{"compound": "indium(II) selenide", "system": "freestanding sheet", "method": "LDA", "E_vac − E_VBM [eV]": 5.61}
{"compound": "tantalum titanium oxide (TaTiO₄)", "space_group": "No. 65", "system": "ε_biax = +0.75% in the (100) plane", "method": "PBE", "longest Ta–neighbour distance in the first coordination sphere [Å]": 2.039, "strain perpendicular to the (100) plane [%]": -0.280}
{"compound": "WMoO6", "system": "sheet", "method": "rVV10", "remark": "doubtful", "electron affinity [eV]": 7.08}
{"compound": "magnesium zinc tin oxide (MgZnSn₂O₆)", "space_group": "No. 146", "method": "SevenNet-0 (machine-learned potential)", "bulk modulus B [GPa]": 143}
{"compound": "InAlPAs", "space_group": "R3m", "method": "PBEsol", "volume per atom [A^3/atom]": 24.1}
{"compound": "titanium vanadium niobium oxide (TiV₂NbO₈)", "space_group": "No. 35", "system": "uniaxial strain ε = -3% along [001]", "method": "PET-OMat-S (machine-learned potential)", "volume per atom [A^3/atom]": 10.9}
{"compound": "O₈Si₃Sn", "space_group": "No. 12", "method": "PBE", "⟨d⟩ from the Si site to its 6 NNs [Å]": 1.824}
{"compound": "La₂Mn₂O₃Se₂", "space_group": "No. 139", "system": "uniaxial strain ε = -1% along [100]", "measured": "unstrained La2Mn2O3Se2 (I4/mmm): a = 4.129, c = 18.781 Å (powder, 12 K, combined X-ray/neutron Rietveld refinement)", "method": "r2SCAN", "cell length c [Å]": 19.23, "ρ [g/cc]": 6.111, "average nearest-neighbour interatomic distance [Å]": 2.355, "min. Mn–1NN distance [Å]": 2.034, "longest Mn–neighbour distance in the first coordination sphere [Å]": 2.061, "average transverse strain [%]": 0.369}
{"compound": "tin(IV) sulfide", "system": "freestanding sheet, +1.5% equibiaxial in-plane strain", "method": "PBEsol", "E_vac − E_VBM [eV]": 6.85}
{"compound": "yttrium scandium nitride (YSc₄N₅)", "space_group": "No. 12", "system": "ε_biax = -3% in the (010) plane", "method": "PBE", "longest Y–neighbour distance in the first coordination sphere [Å]": 2.342, "strain perpendicular to the (010) plane [%]": 1.551}
{"compound": "GeSb₄SnTe₈", "space_group": "No. 8", "system": "ε_biax = -1.2% in the (001) plane", "method": "PBEsol", "longest Sn–neighbour distance in the first coordination sphere [Å]": 3.331, "strain perpendicular to the (001) plane [%]": 0.853}
{"compound": "lithium bismuth arsenide (Li₆BiAs)", "space_group": "No. 123", "method": "MACE-MPA-0 (machine-learned potential)", "shear modulus (VRH average) [GPa]": 25.25, "VRH-averaged elastic modulus E [GPa]": 59.18, "C11 [GPa]": 77.73, "C12 [GPa]": -10.19, "C13 [GPa]": 23.20, "C33 [GPa]": 42.57}
{"compound": "tetragonal lead monoxide", "system": "ε_biax = -0.5% in the (001) plane", "method": "PBE+D3(BJ)", "remark": "without LO-TO splitting", "maximum zone-center phonon frequency (no LO-TO splitting) [1/cm]": 404}
{"compound": "NaInI4", "space_group": "P3m1", "measured": "NaInI4 (P21/c): volume = 42.34 Å³/atom (diffraction)", "method": "LDA+SOC", "volume per atom [A^3/atom]": 33.0}
{"compound": "C₃Nb₂SiTa₂", "space_group": "No. 160", "method": "PBE", "average DOS within approximately ±0.2 eV of the Fermi level [states/eV per atom]": 0.521}
{"compound": "barium gadolinium silicide (BaGdSi₄)", "space_group": "No. 71", "method": "SevenNet-0 (machine-learned potential)", "remark": "doubtful: it relaxed to a cell whose proportions differ from the given one's by over 8%; without LO-TO splitting", "maximum zone-center phonon frequency (no LO-TO splitting) [1/cm]": 318}
{"compound": "Ba₃I₄O₂Sr", "space_group": "No. 8", "system": "uniaxial strain ε = -1.2% along [010]", "method": "HSE06@PBE", "computed minimum direct band gap [eV]": 4.466}
{"compound": "intermetallic HfFe₃", "space_group": "No. 166", "method": "PBEsol", "average DOS within approximately ±0.4 eV of the Fermi level [states/eV per atom]": 1.161, "spin polarization around the Fermi energy [%]": -50.50, "max. atomic spin moment ms [Bohr magnetons]": 2.042}
{"compound": "magnesium cadmium oxide (MgCd₄O₅)", "space_group": "No. 8", "system": "+2% [010] uniaxial strain, lateral dimensions fixed", "method": "PBEsol", "remark": "doubtful", "energy difference ΔE with respect to the unstrained lattice [meV/atom]": 2.602}
{"compound": "barium strontium niobium oxide (BaSrNb₂O₆)", "space_group": "No. 123", "method": "r2SCAN", "volume per atom [A^3/atom]": 13.5}
{"compound": "CsCl-type BeNi", "system": "ε_biax = -1.6% in the (001) plane", "method": "PBE", "volume per atom [A^3/atom]": 8.9}
{"compound": "molybdenum rhenium sulfide (MoReS₄)", "space_group": "No. 187", "system": "using the MoReSe₄ cell parameters", "method": "rev-vdW-DF2", "average nearest-neighbour interatomic distance [Å]": 2.422, "⟨d⟩ from the S site to its 3 NNs [Å]": 2.422}
{"compound": "Cd₁₀SSe₉", "space_group": "No. 8", "method": "optB88-vdW", "hole eff. mass (directional harmonic avg.) [m_e]": 0.156}
{"compound": "magnesium zinc oxide (Mg₄ZnO₅)", "space_group": "No. 87", "method": "r2SCAN", "remark": "doubtful", "hole eff. mass (directional harmonic avg.) [m_e]": 2.377}